According to GGA-PBEsol, HoCuAs₂ (space group P4/nmm, tetragonal) has a cell volume per atom of 17.9 Å³ per atom. Experimentally, it has a volume of 18.34 Å³/atom (diffraction). According to r2SCAN-L, aluminum-site nickel (Ni_Al) (site 2 of 3) in La₂PtPd₃Al₄ (space group P-4m2, tetragonal) (1 out of 16) (remark: doubtful: it includes the strain energy of another functional's geometry) has a ΔE_sub of 1.19 eV. At the AM05 level, the neutral bismuth vacancy (V_Bi) in Cu₃BiS₄ (space group I-42m, tetragonal) (supercell size: 32 atoms) shows a DOS near EF (about ±0.4 eV) of 0.697 states/eV per atom. At the HSE06 level, the neutral gallium vacancy (V_Ga) (site 1 of 3) in Y₄ZnGa₃ (space group Pmm2, orthorhombic) (relative to the pure elements, supercell of 32 atoms) (remark: doubtful: it includes the strain energy of another functional's geometry) shows an E_f of 2.48 eV.